Computed values

According to PET-OMat-S (machine-learned potential), orthorhombic B₄P₂AsSb (space group Amm2) (at 5 GPa) has a volume of 13 Å³ per atom. At the LDA level, monoclinic Cu₂VTeS₃ (space group Cm) (+0.75% biaxial strain in the (001) plane) shows a density of states within about 0.2 eV of the Fermi level of 0.545 states/eV per atom. In the lab, GaAlO3 (alloy, R-3c) shows a band gap of 6.45 eV (film, XPS energy-loss onset). According to M06-2X, rhombohedral GaAlO₃ (space group R3m) (at 2 GPa) has a calculated band gap of 8.1 eV. At the HSE06 level, tetragonal Ca₂LaGaN (space group P4/mmm) shows an elastic constant C33 of 111.9 GPa, an elastic constant C44 of 47.75 GPa, a Poisson's ratio (Hill average) of 0.241, a longitudinal speed of sound in a polycrystal of 4.955 km/s, a transverse speed of sound in a polycrystal of 2.895 km/s and an elastic Debye temperature of 330.9 K.